1. Ta$_{3}$W$_{2}$Co (No. 123): HSE03 lowest ω$_{opt}$(Γ) (< 0 if imaginary) 66.03 cm-1
2. AlInF4 (C2/c): SCAN+rVV10 (remark: doubtful: it includes the strain energy of another functional's geometry) formation energy per atom -3.2 eV per atom
3. Zr$_{8}$Si$_{3}$Ge (No. 89): HSE06 (remark: without LO-TO splitting) ω$_{max}$(Γ) 334 cm-1
4. Cs$_{2}$K$_{2}$OI$_{2}$ (No. 139): vdW-DF-C09 theoretical energy gap 1.6 eV
5. double perovskite Ba$_{2}$CdTeO$_{6}$: HSE06 theoretical lowest direct bandgap 2.927 eV; vs measured: Ba2CdTeO6 (I4/m): band gap = 3.3 eV (powder, diffuse reflectance)
6. SrClBr (No. 166), under biaxial strain of -0.5% in the (11$\bar{2}$0) plane: HSE06+BSE index of refraction at 589 nm (excitons included) 1.916
7. CaV$_{2}$O$_{6}$ (No. 12): HSE06+BSE binding energy of the first direct exciton 2.151 eV, lowest optically allowed excitonic transition energy 3.286 eV
8. Rb$_{2}$TlInO$_{4}$ (No. 10), (010) plane strained biaxially by +2%, remaining dimensions unchanged: r2SCAN (remark: without LO-TO splitting) ω$_{max}$(Γ) 448 cm-1
9. Ca$_{2}$In$_{3}$GaTe$_{8}$ (No. 6), (010) plane strained biaxially by +3.6%, remaining dimensions unchanged: HSE06 theoretical lowest direct bandgap 1.752 eV, strain energy 16.55 meV/atom, mean in-plane stress σ$_{∥}$ (positive = tensile) 1.912 GPa
10. HfZrS$_{3}$Se (No. 6), uniaxially strained by +2% along [001]: LDA theoretical energy gap 0.7 eV
11. tetragonal SiS2 (I-42d), -0.8% biaxial strain in the (001) plane: LDA atomic volume 20 Å³ per atom; vs measured: unstrained SiS2 (I-42d): volume = 21.34 Å³/atom (diffraction)
12. Zr$_{4}$N$_{3}$ (No. 166), constrained to the Ti$_{4}$N$_{3}$ lattice: r2SCAN mean nearest-neighbour (NN) spacing 2.119 Å, average distance from the Zr site to its first coordination shell 2.124 Å
13. Ta2Ag3Pd (Pm): r2SCAN (remark: doubtful: the reference from which the result counts may be unsound) ΔE$_{mix}$ vs. Cmcm TaPd$_{2}$ and Cmcm TaAg$_{2}$ -8.109 meV/atom
14. RuCo8 (I4/mmm): HLE17 magnetic moment per atom 1.7 μB/atom
15. K$_{3}$ScCl$_{6}$ (No. 148), uniaxially strained by +0.8% along [0001]: HSE12 lowest ω$_{opt}$(Γ) (< 0 if imaginary) 54.18 cm-1
16. Ba2MnH7 (Cm): PBEsol crystallographic density D$_{x}$ 4.395 g cm⁻³, mean nearest-neighbour (NN) spacing 1.780 Å, cell parameter a 7.724 Å, b-axis length 8.330 Å, c 5.522 Å, β angle of the conventional unit cell 134.3 deg